DFT results

spinel Rh2CuS4 in Fd-3m, no. 227 was studied in PBE0, where its magnetic moment per atom equals 0.00 Bohr magnetons per atom.
Within PBE0, GdScS3 in Pnma (remark: in its own antiferromagnetic order) is found to have a magnetic moment per atom of 0.00 Bohr magnetons per atom.
Within PBE+D3, Heusler SnMnPd2 is found to have a magnetic moment per atom of 1.03 Bohr magnetons per atom. Measurements on SnMnPd2 (Fm-3m) find a saturation moment per atom of 1.06 μB (L21, spontaneous magnetisation at 4.2 or 5 K).
Within HSE06+D3, B27 iron monoboride is found to have a magnetic moment per atom of 1.41 Bohr magnetons per atom. Measurements on it find a saturation moment per atom of 0.56 μB (extrapolated to 0 K).
Within rVV10, monoclinic iron phosphorus trisulfide (FePS3) in C2/m, no. 12 (remark: in its own antiferromagnetic order) is found to have a magnetic moment per atom of 0.00 Bohr magnetons per atom.
Within r2SCAN+rVV10, orthorhombic CdEuGeS4 in Ama2, no. 40 (remark: in its own antiferromagnetic order) is found to have a magnetic moment per atom of 0.00 Bohr magnetons per atom.
cattierite (cobalt disulfide) was studied in DFT (PBEsol), where its magnetic moment per atom equals 0.29 Bohr magnetons per atom. Experiment gives it a saturation moment per atom of 0.3 μB (pyrite).
Within revPBE+D3, rock salt gadolinium nitride is found to have a magnetic moment per atom of 3.50 Bohr magnetons per atom. Experiment gives it a saturation moment per atom of 3.3 μB (0 K).
trigonal rubidium iron molybdate (RbFeMo2O8) in P-3m1, no. 164 was studied in BLYP (remark: in its own antiferromagnetic order), where its magnetic moment per atom equals 0.00 Bohr magnetons per atom.
tetragonal La5Si3 in I4/mcm, no. 140 was studied in PBE+D3, where its magnetic moment per atom equals 0.00 Bohr magnetons per atom.
Co2MnGe in Fm-3m was studied in hybrid DFT (HSE06) (remark: in its own antiferromagnetic order), where its magnetic moment per atom equals 0.00 Bohr magnetons per atom. When it is measured, the saturation moment per atom is 1.25 μB (polycrystal, 4.2 K, magnetisation at 70 kOe).
Within r2SCAN+D4, 6H-B phase of NiBa3Sb2O9 (remark: in its own antiferromagnetic order) is found to have a magnetic moment per atom of 0.00 Bohr magnetons per atom.